[PBEsol] tetragonal SrHfO3 (I4/mcm), Re substituting for Sr, 1 in 6: unit-cell parameter a = 5.682 Å, cell parameter along the c axis = 8.252 Å, volume change per atom = -1.351 %
[HSE06] WTiSiGe3 (C2), (100) face, 10.5 Å film (remark: doubtful: it includes the strain energy of another functional's geometry): surface formation energy = 1.60 J/m²
[PBEsol] ferroelectric LiNbO3 (R3c), palladium atom occupying a niobium lattice site, 1 in 8: cell spin magnetic moment = 1 Bohr magnetons, highest spin magnetic moment among all atomic sites = 0.229 Bohr magnetons
[MS0] TaMoS3Te (P2/m), sheet, 3 layers: electronic density of states near the Fermi level (within about 0.2 eV) = 0.459 states/eV per atom
[r2SCAN+rVV10] FeSi (Pm-3m) (remark: doubtful): electronic density of states near the Fermi level (within about 0.4 eV) = 0.487 states/eV per atom
[SCAN+rVV10] NiCu3 (C2/m), neutral Cu vacancy (site 3 of 3), 32-atom cell, Cu-rich (remark: doubtful: it includes the strain energy of another functional's geometry): defect formation energy = 1.59 eV
[HSE06] Zn2Si2P3As (C2), selenium atom occupying an arsenic lattice site, 1 in 4 (remark: doubtful: it includes the strain energy of another functional's geometry): substitution energy E_sub = 0.82 eV
[LDA] Fe4Pt2Pd3 (C2/m), (001) face, 15.3 Å film: electronic density of states near the Fermi level (within about 0.2 eV) = 0.856 states/eV per atom, near-EF spin polarization = -60.43 %, highest spin magnetic moment among all atomic sites = 3.167 Bohr magnetons
[rev-vdW-DF2] 1T-SiTe2 (P-3m1): electronic density of states near the Fermi level (within about 0.4 eV) = 0.529 states/eV per atom
[PBEsol] Sn4Bi2P (R-3m), neutral native tin interstitial, 28-atom cell: electronic density of states near the Fermi level (within about 0.4 eV) = 0.437 states/eV per atom
[HSE06] GeP, neutral phosphorus vacancy in a sheet, 48-atom cell, P-rich (remark: doubtful: it includes the strain energy of another functional's geometry): defect formation energy = 2.61 eV
[optB86b-vdW] TaFeTe2 (P3m1), 2D sheet, 3 layers: electronic density of states near the Fermi level (within about 0.2 eV) = 0.536 states/eV per atom, near-EF spin polarization = -48.63 %, highest spin magnetic moment among all atomic sites = 0.872 Bohr magnetons
[LDA] SrCaMgP2, (110)-cut slab, about 8 Å thick (on the ordered crystal's own axes), with Hg for the outermost Ca: ionization potential = 4.07 eV
[HSE06] CoTeMoO6, 2D sheet: ionization potential = 7.94 eV
[r2SCAN+SOC] Ba2Ti5O9 (P4/mmm), strontium atom occupying a barium lattice site, 1 in 4: electronic density of states near the Fermi level (within about 0.4 eV) = 0.332 states/eV per atom
[SOGGA] PtSbSe (P2_13), (001) face, 9.5 Å film: electronic density of states near the Fermi level (within about 0.2 eV) = 0.354 states/eV per atom
[SevenNet-l3i5 (machine-learned potential)] Hf2Zr3N4 (P-3m1) (remark: doubtful: the cell is unstable against strain in DFT): G_VRH = 97.07 GPa, VRH Young's modulus = 253.6 GPa, c11 = 383.4 GPa, c12 = 156.0 GPa, c13 = 148.1 GPa, c33 = 307.1 GPa
[PBEsol] Pd4AuSn (C2/m), (100) surface, 16.7 Å film: surface formation energy = 1.66 J/m²
[PET-OMat-S+D3(BJ) (machine-learned potential)] CaSn2S4 (Ama2), neutral sulfur vacancy (2-fold site), 28-atom cell, from the pure elements: defect formation energy = 0.75 eV
[PBEsol] melilite-type Sr2CoGe2O7, neutral oxygen vacancy (next to 1 Co and 1 Ge), 48-atom cell, from the pure elements: defect formation energy = 3.21 eV
[r2SCAN] CrRh4, (110)-cut slab, about 13 Å thick ({210} on the underlying cubic axes), with Ir for the outermost Rh (remark: doubtful): magnetic moment per atom = 0.26 μB per atom
[HSE06] YHg3 (P6_3/mmc), silver atom occupying a mercury lattice site, 1 in 18: substitution energy E_sub = 0.20 eV
[PBEsol] HfTiRu (Cmcm): atomic volume = 16.4 Å3/atom
[HSE06] MgNi2O4 (C2/m): electronic density of states near the Fermi level (within about 0.4 eV) = 0.001 states/eV per atom, highest spin magnetic moment among all atomic sites = 0.914 Bohr magnetons
[PET-OMAD-S (machine-learned potential)] YSc2N (R-3m), neutral Y-on-Sc antisite, 36-atom cell, from the pure elements: defect formation energy = 0.34 eV
[r2SCAN+D4] Zn8SeTe7 (Pmm2), copper atom occupying a zinc lattice site (site 5 of 6), 1 in 16: substitution energy E_sub = 1.32 eV
[r2SCAN] cementite (Fe3C): volumetric mass density = 7.738 g cm⁻³, avg. NN distance rNN = 2.018 Å, unit-cell parameter a = 5.177 Å, unit-cell parameter b = 6.526 Å, cell parameter along the c axis = 4.562 Å, average bond length from Fe to its 2 closest atoms = 2.028 Å [experimental value: density = 7.694 g/cm³ (cementite), a = 5.085, b = 6.736, c = 4.514 Å (4 K, diffraction, on the paper's own axes)]
[PBEsol] MnIn2GeO6 (R3), neutral indium vacancy (site 2 of 2), 40-atom cell, from the pure elements: defect formation energy = 2.52 eV
[r2SCAN] VO (P4/nmm): electronic density of states near the Fermi level (within about 0.2 eV) = 0.668 states/eV per atom, average Fermi velocity = 3.798 10⁵ m/s
[PBEsol] Sc6GeS5 (C2/m): minimum optical phonon frequency ω_min at the Γ point (imaginary modes negative) = 128.5 cm^-1
[r2SCAN+rVV10] Mg4NiCu (P4/mcc): electronic density of states near the Fermi level (within about 0.4 eV) = 0.376 states/eV per atom
[LDA] Sc3NiAl5 (P-62m), (10-10) surface, 11.6 Å film (remark: doubtful: it includes the strain energy of another functional's geometry): surface formation energy = 1.74 J/m²